Calculated properties

In experiments on FeCO3 (R-3c), the volume is 9.75 Å³/atom (diffraction).
Q: What does rev-vdW-DF2 give for calcite-type FeCO₃?
A: The volume per atom is 9.6 Å3/atom.

Experimentally, Ba5Ta4O15 (P-3m1) has a volume of 14.23 Å³/atom (diffraction).
Q: What does HSE give for Ba5Ta4O15 (P-3m1)?
A: The volume per atom is 14.3 Å3/atom.

Q: What does r²SCAN+rVV10 give for SnHf₂C MAX phase?
A: The volume per atom is 17.1 Å3/atom.

As measured, GaFeCo2 (Fm-3m) has a volume of 11.80 Å³/atom (diffraction).
Q: What does OFR2 give for L21 GaFeCo₂?
A: The volume per atom is 11.2 Å3/atom.

Q: What does MS2 give for Heusler FeCo₂Si?
A: The volume per atom is 10.9 Å3/atom.

In the lab, HfB2 (P6/mmm) shows a volume of 9.90 Å³/atom (diffraction).
Q: What does MACE-MPA-0 (a learned potential that was trained on PBE), at its own relaxed structure and not DFT's give for AlB2-type HfB2 (P6/mmm)?
A: The volume per atom is 10.0 Å3/atom.

When IrAs3 (Im-3) is measured, the volume is 18.97 Å³/atom (diffraction).
Q: What does revPBE give for skutterudite IrAs₃?
A: The volume per atom is 20.0 Å3/atom.

As measured, SnCl2 (Pnma) has a volume of 26.49 Å³/atom (diffraction).
Task: estimate the r²SCAN result for cotunnite-type SnCl₂ (Pnma).
Answer: volume per atom 27.8 Å3/atom

Experimentally, CaO (Fm-3m) has a volume of 13.91 Å³/atom (diffraction).
Task: estimate the MS2 result for lime (CaO).
Answer: volume per atom 13.8 Å3/atom

In the lab, Pt2Pr (Fd-3m) shows a volume of 19.09 Å³/atom (diffraction).
Q: What does r²SCAN-L give for Pt₂Pr (Fd3̄m)?
A: The volume per atom is 20.1 Å3/atom.

As measured, CuCdSe2O6 (P21/c) has a volume of 14.13 Å³/atom (293 K, diffraction).
Task: estimate the GGA-PBEsol result for CuCdSe₂O₆ (P2₁/c).
Answer: volume per atom 14.2 Å3/atom

Task: estimate the RPBE result for Al2W3O12 (Pbcn).
Answer: volume per atom 16.5 Å3/atom

Experiment gives CdYb2S4 (Fd-3m) a volume of 24.24 Å³/atom (diffraction).
Task: estimate the revPBE+D3 result for CdYb₂S₄ thiospinel.
Answer: volume per atom 23.9 Å3/atom

In the lab, Pt (Fm-3m) shows a volume of 15.09 Å³/atom (diffraction).
Task: estimate the OFR2 result for Pt (Fm3̄m).
Answer: volume per atom 15.1 Å3/atom

Measurements on Sr3Ti2O7 (I4/mmm) find a volume of 12.92 Å³/atom (diffraction).
Task: estimate the HSEsol result for Ruddlesden–Popper Sr3Ti2O7 (I4/mmm).
Answer: volume per atom 12.5 Å3/atom

As measured, Ce2O3 (P321) has a volume of 15.80 Å³/atom (diffraction).
Task: estimate the RPBE result for A-type Ce₂O₃.
Answer: volume per atom 16.0 Å3/atom

When SnSe (Fm-3m) is measured, the volume is 27.27 Å³/atom (diffraction).
Task: estimate the MS2 result for α-SnSe (Pnma).
Answer: volume per atom 26.9 Å3/atom

Experiment gives AuTi (Pm-3m) a volume of 17.23 Å³/atom (diffraction).
Q: What does rVV10 give for B11 AuTi (P4/nmm)?
A: The volume per atom is 17.5 Å3/atom.

Experiment gives MnAs (Pnma) a volume of 16.73 Å³/atom (diffraction).
Q: What does r²SCAN+rVV10 give for alpha-MnAs (P63/mmc)?
A: The volume per atom is 17.1 Å3/atom.

In experiments on Sn3CdCs2Se8 (P212121), the volume is 33.44 Å³/atom (293 K, diffraction).
Task: estimate the BLYP result for Sn₃CdCs₂Se₈ (P2₁2₁2₁) (remark: it relaxed far from the starting structure).
Answer: volume per atom 44.0 Å3/atom

As measured, Zn2SiO4 (R-3) has a volume of 12.42 Å³/atom (diffraction).
Q: What does MACE-MPA-0 (a learned potential that was trained on PBE), at its own relaxed structure and not DFT's give for Zn2SiO4 (R-3)?
A: The volume per atom is 13.0 Å3/atom.

Experiment gives BiPS4 (Ibca) a volume of 24.13 Å³/atom (diffraction).
Q: What does BLYP give for BiPS₄ (Ibca)?
A: The volume per atom is 28.9 Å3/atom.

Experiment gives V2MnO4 (Fd-3m) a volume of 11.04 Å³/atom (diffraction).
Task: estimate the BEEF-vdW result for spinel V₂MnO₄.
Answer: volume per atom 11.1 Å3/atom

In experiments on Tl2Hg3S4 (C2/c), the volume is 25.07 Å³/atom (293 K, diffraction).
Q: What does r²SCAN+D4 give for Tl2Hg3S4 (C2/c)?
A: The volume per atom is 26.0 Å3/atom.

As measured, ZrTe3O8 (Ia-3) has a volume of 15.06 Å³/atom (293 K, diffraction).
Task: estimate the revPBE+D3 result for ZrTe₃O₈ (Ia3̄).
Answer: volume per atom 14.7 Å3/atom

When Nb5Si3 (I4/mcm) is measured, the volume is 16.03 Å³/atom (diffraction).
Q: What does vdW-DF2 give for Nb₅Si₃ (I4/mcm)?
A: The volume per atom is 17.1 Å3/atom.

Measurements on Ni31Si12 (P321) find a volume of 11.01 Å³/atom (diffraction).
Q: What does OFR2 give for Ni31Si12 (P321)?
A: The volume per atom is 10.6 Å3/atom.

In the lab, Fe2Zr (Fd-3m) shows a volume of 14.83 Å³/atom (diffraction).
Task: estimate the BLYP result for C15 Fe₂Zr.
Answer: volume per atom 15.0 Å3/atom

Experimentally, ZnGeP2 (I-42d) has a volume of 20.05 Å³/atom (diffraction).
Task: estimate the r²SCAN+D4 result for chalcopyrite ZnGeP₂ (I4̄2d).
Answer: volume per atom 19.7 Å3/atom

As measured, RhAs3 (Im-3) has a volume of 18.86 Å³/atom (diffraction).
Task: estimate the revTPSS result for RhAs3 (Im-3).
Answer: volume per atom 19.0 Å3/atom

Measurements on BPO4 (I-4) find a volume of 10.38 Å³/atom (diffraction).
Q: What does GGA-PBEsol give for cristobalite-type BPO₄ (I4̄)?
A: The volume per atom is 10.7 Å3/atom.

Measurements on SrCO3 (Pnma) find a volume of 12.84 Å³/atom (diffraction).
Q: What does r²SCAN+D4 give for strontianite (SrCO₃) (Pnma)?
A: The volume per atom is 12.8 Å3/atom.